Computed values

Crystal & Symmetry & Case & Theory & Remark & Result & experiment \\
\hline
Ge2Sc2Se5 & P-3m1 & sheet, 2 layers & LDA & - & valence band maximum below the vacuum level 6.0 eV & - \\
1T-niobium diselenide & P-3m1 & 2D sheet, 2-layer-thick film & PBE+D3(BJ) & - & mean nearest-neighbor separation 2.597 Å; vertical height h between the lowest and highest atoms 9.533 Å; mean layer spacing 6.144 Å & - \\
(110) Ni3CoB2 surface & Fmm2 & 7.2 Å slab & PBEsol & - & net magnetization 0.1 μB per atom & - \\
In4SbAs3 & P-43m & - & PBE+D3(BJ) & - & mean atomic volume 30 Å³ per atom & - \\
corundum-type Ti2O3 & R-3c & (0001) surface, 4.7 Å film & PBEsol & - & electron work function 3.4 eV & Ti2O3 (R-3c): work function 3.9 eV (single crystal, (10-12) face, UHV cleaved) \\
(11-20) NaCsCl2 surface & R-3m & 8.9 Å slab & HSE06@PBE & - & computed Eg^dir 5.694 eV & - \\
Sn2GeSi & R3m & neutral Ge-on-Sn antisite (next to 1 Ge and 3 Sn), 28-atom cell, from the pure elements & PBE & - & E_form -0.2 eV & - \\
PbSiS3 & R3c & - & PBEsol & - & lattice parameter a 6.599 Å; cell length c 21.23 Å & - \\
CoMnP & Pnma & - & r²SCAN & - & DOS within ~0.4 eV of EF 0.333 states/eV per atom; spin polarization P close to the Fermi level -24.69 %; highest spin moment of any atom 3.138 μ_B & - \\
Sc3BiSe2Te3S & - & 2D sheet & PBEsol0 & - & computed Eg 2.2 eV & - \\
MgCuSn & F-43m & - & PBE & doubtful & DOS within ~0.4 eV of EF 0.353 states/eV per atom & - \\
magnesium metagermanate ilmenite & - & - & PBE0 & - & computed Eg 6.6 eV & MgGeO3 (Pbca): optical gap 5.68 eV (polycrystal, 295 K, diffuse reflectance) \\
Zr3HfSe8 & P-3m1 & 2D sheet, 3-layer-thick film & rev-vdW-DF2 & - & computed Eg^dir 0.236 eV & - \\
arsenic telluride (As2Te3) & C2/m & neutral Te vacancy (VTe) (site 1 of 3), Te-rich limit, 30-atom supercell & PET-OMat-S (machine-learned potential) & doubtful: it includes the strain energy of another functional's geometry & E_form 1.0 eV & - \\
TiWGe & P-62m & (10-10) surface, 18.2 Å film & PBEsol & - & E_surf 2.4 J m-2 & - \\
Nb2Y5LaO14 & C2/m & - & r²SCAN & - & mean atomic volume 13 Å³ per atom & - \\
Nb2Ta3C5 & C2/m & - & PBEsol & - & DOS within ~0.4 eV of EF 0.331 states/eV per atom & - \\
MgCaF4 & I41md & Ca-site Al (AlCa), 1/4 substitution & PBE & - & substitutional energy 4.4 eV & - \\
(110) half-Heusler BiPtLu surface & F-43m & 9.4 Å slab & PBE & - & E_surf 1.0 J m-2 & - \\
(110) LiGe2N3 surface & Cmc21 & 9.6 Å slab & PBEsol & - & E_surf 1.5 J m-2 & - \\
half-Heusler ZnNiSb & - & - & PBE & - & DOS within ~0.2 eV of EF 0.377 states/eV per atom; mean magnitude of the group velocity on the Fermi surface 8.421 10⁵ m/s & - \\
gallium telluride (GaTe) & - & neutral Ga vacancy (VGa) in a sheet, Te-rich limit, 36-atom supercell & PBE+D4 & doubtful: it includes the strain energy of another functional's geometry & E_form 1.6 eV & - \\
HgCdTe2 & Pmc21 & - & PBEsol & - & mean atomic volume 34 Å³ per atom & - \\
(101) ThCr2Si2-type Co2SrP2 surface & - & 7.1 Å slab & PBEsol & - & DOS within ~0.2 eV of EF 0.535 states/eV per atom & - \\
Al3ScYN5 & Cm & - & PBEsol & - & mean interatomic distance between scandium and its 6 nearest neighbouring atoms 2.227 Å; mean interatomic distance between aluminum and its 6 nearest neighbouring atoms 2.147 Å & - \\
MoW2TaS8 & P-6m2 & neutral S vacancy (VS) (site 3 of 4), 36-atom simulation cell & PBE+D3(BJ) & - & average nearest-neighbor outward relaxation at the defect site -0.027 Å; maximum host-atom displacement Δr_max 0.029 Å & - \\
(10-10) 3R-CuInO2 surface & - & 5.8 Å slab & PBE & - & E_surf 1.2 J m-2 & - \\
SnS2 & Fd-3m & (001) surface, 5.2 Å film & r²SCAN & - & valence band maximum below the vacuum level 6.2 eV & SnS2 (2H polytype, hexagonal layered, P-3m1): ionisation energy 6.44 eV (single crystal, (001) face, 300 K, XPS valence band and secondary electron cut-off) \\
Co2WVSi2 & Pmc21 & Co-site Ni (Ni_Co) (12-fold site), 12.5% Ni-doped & PBEsol & - & DOS within ~0.4 eV of EF 0.703 states/eV per atom & - \\
TiZr2HfO8 & Pmm2 & - & PBEsol0 & doubtful: it includes the strain energy of another functional's geometry & excess enthalpy over a mechanical mixture of P-4m2 HfZr3O8 and P-4m2 HfTi3O8 29.64 meV atom⁻¹ & - \\
Ag5AuInSn & I212121 & - & LDA & doubtful: it includes the strain energy of another functional's geometry & excess enthalpy over a mechanical mixture of P4/mmm Ag6InSn and P4/mmm Au6InSn -16.30 meV atom⁻¹ & - \\
Zn5SSe2Te2 & Cm & neutral Zn vacancy (VZn) (next to 4 Te), 30-atom simulation cell & WC & doubtful & total spin magnetic moment of the cell 0.091 μ_B & - \\